- La2NbCrGe6 (P-3m1, No. 164): SevenNet-0 (machine-learned potential) bulk modulus B 92 GPa
- TaNbP2O10 (P4mm): PBE bulk modulus B 99 GPa
- BiSbI6 (P312, No. 149): MACE-MPA-0+D3(BJ) (machine-learned potential) bulk modulus B 8 GPa
- TaNbN2 (P-6m2): PET-OMAD-S (machine-learned potential) bulk modulus B 306 GPa
- K4Na2Al2AsP3 (Cm, No. 8): PET-OMat-S (machine-learned potential) bulk modulus B 23 GPa
- ordered W0.5Mo0.5N (P3m1, No. 156): PBE bulk modulus B 279 GPa
- PtPdNi2Si3Ge (Pm, No. 6): MACE-MPA-0 (machine-learned potential) bulk modulus B 157 GPa
- PtNi6 (C2/m, No. 12): MACE-MPA-0 (machine-learned potential) bulk modulus B 217 GPa
- ordered Ge0.75Si0.25O2 (C2/m, No. 12): rigid-ion Morse (force field) bulk modulus B 287 GPa
- ZrSnGeSi3N8 (Pm, No. 6): MACE-MPA-0 (machine-learned potential) bulk modulus B 110 GPa
- Nb2WMo (Cmmm): PET-MAD-S 1.6 (machine-learned potential) bulk modulus B 159 GPa
- FeCoNi (I4mm, No. 107): MACE-MPA-0 (machine-learned potential) bulk modulus B 173 GPa; vs expt.: FeCoNi (alloy, Fm-3m): bulk modulus 177 GPa (from single-crystal sound velocities)
- LaSc7 (P-6m2): PBEsol bulk modulus B 50 GPa
- ordered InSe0.875S0.125 (Pm, No. 6): PBE+D3(BJ) bulk modulus B 27 GPa
- Sr8Pt3Au5As8 (Amm2): MACE-MPA-0 (machine-learned potential) bulk modulus B 63 GPa
- Pt: PBE bulk modulus B 250 GPa; vs expt.: bulk modulus 278 GPa
- TlGaTe2 (I4/mcm, No. 140): PET-MAD-S 1.6 (machine-learned potential) bulk modulus B 24 GPa
- Ba2TiSnO6 (Fm-3m): optB86b-vdW bulk modulus B 160 GPa
- MgHgIn4S8 (F-43m, No. 216): PBEsol bulk modulus B 71 GPa
- HfMoAs4 (Cm): PBEsol bulk modulus B 132 GPa
- FeRu (P4/mmm, No. 123): PBE bulk modulus B 292 GPa
- Fe4Pt4Ni3Pd (P1, No. 1): EAM (force field) bulk modulus B 191 GPa
- Pb2SiGeO8 (Pm, No. 6): MACE-MPA-0 (machine-learned potential) bulk modulus B 154 GPa
- Li7Au2N3 (R-3m): PET-MAD-S 1.6 (machine-learned potential) bulk modulus B 71 GPa
- Cu4In3AlO8 (P2/m): SevenNet-0 (machine-learned potential) bulk modulus B 132 GPa
- WRuO4 (Cmmm): PBE bulk modulus B 255 GPa
- TiPdSi2 (Pmc21, No. 26): MACE-MPA-0 (machine-learned potential) bulk modulus B 74 GPa
- Ge4S2SeTe (Pm, No. 6): rev-vdW-DF2 bulk modulus B 30 GPa
- Mg2Zn3S3Se2 (R3m, No. 160): PBEsol bulk modulus B 63 GPa
- Y3In2N5 (Immm): MACE-MPA-0 (machine-learned potential) bulk modulus B 153 GPa
- InAl4P3As2 (R3m, No. 160): PBE bulk modulus B 71 GPa
- ordered Li2Se0.75S0.25 (Pm-3m, No. 221): WC bulk modulus B 35 GPa